Calculated properties

VF<sub>4</sub> in #14 was studied in r2SCAN+U+rVV10, where its V/N equals 12.1 Å3/atom. Experiment gives VF4 (P21/c) a volume of 12.83 Å³/atom (diffraction).

LiAg<sub>3</sub>HfTe<sub>4</sub> in #215 was studied in r2SCAN+rVV10, where its V/N equals 29.7 Å3/atom.

Na2ScInSe4 in R-3m was studied in r2SCAN meta-GGA, where its V/N equals 23.5 Å3/atom.

Li2Sc3Ti4N9 in C2/m was studied in HSE06 hybrid DFT, where its V/N equals 9.9 Å3/atom.

ordered BaMg<sub>0.5</sub>Zn<sub>1.5</sub>As<sub>2</sub> in #132 was studied in r2SCAN+rVV10, where its V/N equals 23.3 Å3/atom.

Within r2SCANh, Cu<sub>8</sub>Cd<sub>7</sub>PdAl<sub>8</sub>S<sub>24</sub> in #8 is found to have a V/N of 20.3 Å3/atom.

Within r2SCAN+U, Sr2IrVO6 in I4/m is found to have a V/N of 11.7 Å3/atom.

Within r2SCAN+U, CuAl<sub>2</sub>BO<sub>6</sub> in #62 is found to have a V/N of 8.5 Å3/atom.

Cr<sub>3</sub>SnC<sub>6</sub>SbTe<sub>2</sub> in #11 was studied in r2SCAN meta-GGA, where its V/N equals 18.7 Å3/atom.

Within r2SCAN meta-GGA, PaOTe in #129 is found to have a V/N of 23.3 Å3/atom.

RbNbO<sub>3</sub> in #221 was studied in r2SCAN+rVV10, where its V/N equals 13.1 Å3/atom. In the lab, RbNbO3 (P-1) shows a volume of 17.27 Å³/atom (diffraction).

Within r2SCAN meta-GGA, Al<sub>2</sub>BiSb in #26 is found to have a V/N of 30.8 Å3/atom.

Within r2SCAN+U, GeMo<sub>31</sub>O<sub>47</sub>N in #1 is found to have a V/N of 12.0 Å3/atom.

Within r2SCAN meta-GGA, VW<sub>4</sub>Ge<sub>2</sub>Si in #140 is found to have a V/N of 14.4 Å3/atom.

K<sub>3</sub>TlPt<sub>2</sub>Te<sub>4</sub> in #5 was studied in r2SCAN+rVV10, where its V/N equals 31.4 Å3/atom.

LaRhO<sub>3</sub> in #62 was studied in DFT (PBEsol), where its V/N equals 12.3 Å3/atom. Measurements on it find a volume of 12.43 Å³/atom (294 K, diffraction).

ordered ZnSe<sub>0.8</sub>S<sub>0.2</sub> in #160 was studied in r2SCAN meta-GGA, where its V/N equals 22.1 Å3/atom.

TlAl<sub>7</sub>P<sub>8</sub>S<sub>32</sub> in #81 was studied in HSE06+D3, where its V/N equals 21.5 Å3/atom.

Within r2SCAN+rVV10, AgNbMoS4 in Cmcm is found to have a V/N of 19.1 Å3/atom.

LiIrAsP in #186 was studied in r2SCAN meta-GGA, where its V/N equals 15.0 Å3/atom.

BaLuHO2 in Imma was studied in HSEsol, where its V/N equals 15.2 Å3/atom.

Within r2SCAN meta-GGA, ordered ZrGe<sub>0.75</sub>Si<sub>1.25</sub> in #119 is found to have a V/N of 17.3 Å3/atom.

Within r2SCAN meta-GGA, Sc<sub>15</sub>Zr<sub>21</sub>B<sub>4</sub>C<sub>36</sub> in #99 is found to have a V/N of 12.9 Å3/atom.

Within HSE06 hybrid DFT, SrCu<sub>16</sub>Be<sub>7</sub>Ge<sub>7</sub>SiSe<sub>32</sub> in #111 is found to have a V/N of 21.0 Å3/atom.

Ga7BN8 in Cm was studied in r2SCAN meta-GGA, where its V/N equals 10.6 Å3/atom.

Within r2SCAN meta-GGA, Co<sub>2</sub>GeAs<sub>5</sub> in #12 is found to have a V/N of 17.3 Å3/atom.

Ti<sub>4</sub>Ru<sub>3</sub> in #148 was studied in r2SCAN meta-GGA, where its V/N equals 14.7 Å3/atom.

Within r2SCAN meta-GGA, Co<sub>7</sub>Ge in #25 is found to have a V/N of 11.0 Å3/atom.

Within r2SCAN meta-GGA, Hf5B6 in Cmmm is found to have a V/N of 12.1 Å3/atom.

Within r2SCAN+rVV10, Ag2ZnBe3Al2Te8 in P-4 is found to have a V/N of 26.8 Å3/atom.

Within r2SCAN meta-GGA, Os<sub>2</sub>Ga<sub>5</sub>Si in #69 is found to have a V/N of 17.5 Å3/atom.

Ca<sub>7</sub>Mg<sub>16</sub>BeF<sub>48</sub> in #6 was studied in r2SCAN0, where its V/N equals 12.8 Å3/atom.